According to DFT-LDA, NbBi in I41md (+0.8% biaxial strain in the (001) plane) has an energy relative to the unstrained cell of 1.922 meV/atom and a mean in-plane stress, positive in tension of 1.724 GPa.
According to DFT (PBE), GaAlN2 in P3m1 (+2% biaxial strain in the (11-20) plane) has a volume of 12 Å³/atom.
At the DFT (PBEsol) level, Ru3Al4 in Cm, no. 8 shows a density of states within about 0.2 eV of the Fermi level of 0.558 states/eV per atom.
According to DFT (PBE), Ni2AsSb in P-6m2 (+3% uniaxial strain along [11-20]) has a density of states within about 0.2 eV of the Fermi level of 0.553 states/eV per atom, a mean Fermi velocity of 5.669 10⁵ m/s, an energy relative to the unstrained cell of 5.091 meV/atom and a uniaxial stress, positive in tension of 3.192 GPa.
At the DFT-LDA level, RbZrFeAs2 in I-4m2, no. 119 (spins alternating (110) planes) shows a largest spin moment on one atom of 2.314 μB.
According to r2SCAN+D3(BJ), copper diselenite in C2/c, no. 15 (+1.5% biaxial strain in the (010) plane) (remark: not the ground state) has a mean in-plane stress, positive in tension of 0.639 GPa.
When BiCuSeO (P4/nmm) at ambient pressure is measured, the band gap is 0.82 eV (powder, infrared diffuse reflectance). According to DFT-LDA, BiCuSeO in P4/nmm, no. 129 (at 2.5 GPa) has a calculated band gap of 0.2 eV.
At the DFT (PBE) level, MgInAlO4 in R3m, no. 160 shows an elastic Debye temperature of 551.1 K.
At the MS2 level, HfW2Ge3Si3 in I4mm, no. 107 (remark: doubtful: it includes the strain energy of another functional's geometry) shows a formation energy of -0.2 eV/atom.
According to r2SCAN meta-GGA, RhIr2 in P-3m1, no. 164 (on the lattice of RhCo2) has a density of states within about 0.2 eV of the Fermi level of 0.773 states/eV per atom and a mean Fermi velocity of 7.675 10⁵ m/s.
According to EAM (force field), Ti3W4 in Fmmm, no. 69 (+1.6% uniaxial strain along [001]) has a volume of 17 Å³/atom.
According to DFT (PBEsol), Ta3SbO10 in P4mm, no. 99 has a volume of 19 Å³/atom.
At the RPBE level, HfZrN2 in P4/mmm, no. 123 (at 3 GPa) shows a density of states within about 0.2 eV of the Fermi level of 0.323 states/eV per atom and a mean Fermi velocity of 9.731 10⁵ m/s.
In the lab, unstrained SiC (4H, P63mc) shows an electron mass of 0.4 m_e (per valley with 3 valleys, used for Richardson constant on (0001)). At the GFN1-xTB (tight binding) level, 4H-silicon carbide (-3% biaxial strain in the (0001) plane) shows a mean electron effective mass of 0.52 m_e.
According to r2SCAN meta-GGA, TaSiC2 in R3m (-2.4% uniaxial strain along [1-100]) has a volume of 12 Å³/atom.
According to DFT (PBEsol), SrCaMg4Bi4 in P2/m has a calculated smallest direct gap of 0.485 eV.
According to DFT (PBEsol), Na4BrCl3 in Pm-3m (+1.5% biaxial strain in the (001) plane) has a density of 2.458 g/cm³, a mean distance to the nearest neighbour of 2.824 Å, a shortest distance from Br to its first shell of neighbours of 2.824 Å, a longest distance from Br to its first shell of neighbours of 2.884 Å and a strain normal to the (001) plane of -0.601 %.
Experiment gives Nb3Sn (Pm-3n) a volume of 18.64 Å³/atom (diffraction). At the DFT (PBE) level, triniobium tin in Pm-3m, no. 221 shows a volume of 19 Å³/atom.
At the RPBE level, Cs4AgInH8 in Cmmm (remark: doubtful) shows a density of states within about 0.4 eV of the Fermi level of 0.356 states/eV per atom.
According to BLYP, CdZnO2 in P3m1 has a lowest optical phonon at the zone centre (negative if imaginary) of 72.11 cm⁻¹.
At the PET-OMAD-S (machine-learned potential) level, Lu4IrAuAg2 in R-3m, no. 166 shows a bulk modulus of 100 GPa.
When CrPO4 (Cmcm) is measured, a = 5.165, b = 7.75, c = 6.131 Å (on the paper's own axes). At the r2SCAN meta-GGA level, beta-CrPO4 in Cmcm (remark: not the ground state) shows a lattice constant a of 5.169 Å, a lattice constant b of 7.776 Å, a lattice constant c of 6.146 Å, a density of 3.951 g/cm³, a mean distance to the nearest neighbour of 1.599 Å and a shortest distance from P to its first shell of neighbours of 1.503 Å.
At the Tersoff (force field) level, Si5C3 in P-43m, no. 215 (+3% biaxial strain in the (001) plane) shows a volume of 13 Å³/atom.
At the PET-OMat-S (machine-learned potential) level, L12 Pt3Ga in Pm-3m, no. 221 (-0.75% uniaxial strain along [111]) shows an energy relative to the unstrained cell of 0.618 meV/atom and a uniaxial stress, positive in tension of -1.755 GPa.
At the PBE+D3(BJ) level, SrMg2P2 in P-3m1, no. 164 (on the lattice of SrMg2As2) shows a mean electron effective mass of 0.38 m_e.
According to PBE+U, Hg2Cr3O8 in P4bm, no. 100 has a formation energy of -1.3 eV/atom.
According to PBE+D3(BJ), CdZrO2Br2 in P4mm (at 2 GPa) has a volume of 18 Å³/atom.
At the PBE+D3(BJ) level, Ga2Al2Sb3As in Fmm2, no. 42 shows a hole mass (harmonic mean over directions) of 0.107 m_e.
Measurements on unstrained BN (hexagonal, P63/mmc) find a highest zone-centre phonon of 1370 cm⁻¹ (Lorentz oscillator parameters from literature infrared data). According to GFN1-xTB (tight binding), h-BN in P63/mmc (-2% biaxial strain in the (0001) plane) (remark: without LO-TO splitting) has a highest zone-center phonon frequency of 1379 cm-1.
At the SevenNet-l3i5+D3(BJ) (machine-learned potential) level, HfZrCl4F4 in P2 shows a formation energy of -2.8 eV/atom.
According to DFT (PBE), Ta3V2Rh5B5 in Pmmn has a volume of 12 Å³/atom.
At the DFT-LDA level, Mg2ZnO3 in P-3m1, no. 164 (+1.2% biaxial strain in the (0001) plane) shows a mean electron effective mass of 0.32 m_e.